With r²SCAN, we obtain for cubic Rb2KLuF6 a calculated VBM–CBM gap of 5.7 eV. Calculations on NaHfReH6 (space group F-43m) with HSE yield a calculated VBM–CBM gap of 3.3 eV. With r2SCAN+rVV10, we obtain for Li2MgPd3In2 (space group Pmmm) (ISPIN = 1) a calculated VBM–CBM gap of 0.0 eV. Calculations on RhSi (space group Pm-3m) with r²SCAN yield a calculated VBM–CBM gap of 0.0 eV. With HSE, we obtain for LiScSiO4 (space group Pnma) a calculated VBM–CBM gap of 6.7 eV. With HSE, we obtain for CsInCl3 (space group R-3) a calculated VBM–CBM gap of 2.2 eV. Measurements on CsInCl3 (charge-ordered distorted double perovskite, I4/m) find an optical gap of 3.0 eV (300 K, optical absorbance). Calculations on LiCuMnSe2 (space group I-4) with HSE yield a calculated VBM–CBM gap of 2.4 eV. With an optimally tuned hybrid with spin-orbit coupling, we obtain for CsH3F4 (space group R3c) a calculated VBM–CBM gap of 13.0 eV. Calculations on FePd2 (space group P-3m1) with r²SCAN yield a calculated VBM–CBM gap of 0.0 eV. Calculations on PrLuSe3 (space group Cmcm) with r2SCAN+rVV10 (remark: 4f levels left out) yield a calculated VBM–CBM gap of 0.7 eV. Experiment gives it an optical gap of 1.56 eV (at an unstated temperature, by diffuse reflectance). Calculations on FeBrF2 (space group Immm) with r2SCAN+U yield a calculated VBM–CBM gap of 2.0 eV. Calculations on Cu2O(SeO4) (space group C2/c) with r²SCAN yield a calculated VBM–CBM gap of 0.9 eV. Calculations on SrCu2As2 (space group I4/mmm) with GGA-PBE yield a calculated VBM–CBM gap of 0.0 eV. When it is measured, the band gap is 0 eV (metallic, no gap). Calculations on Re2FeB (space group Cmcm) with r²SCAN yield a calculated VBM–CBM gap of 0.0 eV. With an optimally tuned hybrid with spin-orbit coupling, we obtain for chalcopyrite CaGeN2 a calculated VBM–CBM gap of 4.4 eV. With GW (G0W0@r2SCAN), we obtain for β-Lu2Si2O7 a calculated VBM–CBM gap of 7.6 eV. Measurements on it find an optical gap of 7.15 eV (10 K, exciton peak in synchrotron VUV luminescence excitation). With r²SCAN, we obtain for RhGe3O8 (space group Cmmm) a calculated VBM–CBM gap of 0.1 eV. Calculations on PbCO3 (space group Cc) with HSE yield a calculated VBM–CBM gap of 5.1 eV. As measured, PbCO3 (Pnma) has a band gap of 4.4 eV. With HSE, we obtain for rocksalt MgTe a calculated VBM–CBM gap of 1.1 eV. In experiments on MgTe (phase not stated), the band gap is 3.5 eV (approximate). Calculations on Rh4Sn (space group I4/m) with GGA-PBE yield a calculated VBM–CBM gap of 0.0 eV. With r²SCAN, we obtain for Ni2Al (space group P-3m1) a calculated VBM–CBM gap of 0.0 eV. With HSE, we obtain for Se (space group C2/m) a calculated VBM–CBM gap of 0.9 eV. In the lab, Se (hexagonal, P3121) shows a band gap of 1.74 eV (300 K). With r2SCANh, we obtain for KNd2CuS4 (space group Cmcm) (remark: 4f levels left out) a calculated VBM–CBM gap of 1.7 eV. Calculations on VCrH4 (space group R-3m) with r²SCAN yield a calculated VBM–CBM gap of 0.0 eV.